DFT results

We ran DFT-PBE on chalcopyrite CuGaSe2 in I-42d (+0.5% biaxial strain in the (001) plane) (remark: without LO-TO splitting) and found that its ω_max(Γ) is 228 1/cm. In experiments on unstrained CuGaSe2 (chalcopyrite, I-42d), the highest zone-centre phonon is 273 cm⁻¹ (single crystal, E mode, Raman).

We ran MACE-MPA-0 (machine-learned potential) on AuInO in P4/mmm (remark: without LO-TO splitting) and found that its ω_max(Γ) is 277 1/cm.

We ran DFT-PBE on a sheet of VS2 (on the lattice of WS2) (remark: without LO-TO splitting) and found that its ω_max(Γ) is 424 1/cm.

When BrNaSiSr2 in P4mm is calculated with PET-MAD-S 1.6 (machine-learned potential) (remark: without LO-TO splitting), the ω_max(Γ) is 257 1/cm.

When zinc-blende GeSi is calculated with GFN1-xTB (tight binding) (remark: without LO-TO splitting), the ω_max(Γ) is 332 1/cm. When Si0.5Ge0.5 (diamond-type random alloy, Fd-3m) is measured, the highest zone-centre phonon is 490 cm⁻¹ (film, 300 K, Raman scattering).

When Cu2InO4Sc in P312 is calculated with SevenNet-0 (machine-learned potential) (remark: without LO-TO splitting), the ω_max(Γ) is 706 1/cm.

We ran DFT (r2SCAN) on CuNaS in P4/nmm (remark: without LO-TO splitting) and found that its ω_max(Γ) is 268 1/cm.

When Al2InO6Sc in R3 (under biaxial strain of +1% in the (11-20) plane) is calculated with MACE-MPA-0 (machine-learned potential) (remark: without LO-TO splitting), the ω_max(Γ) is 656 1/cm.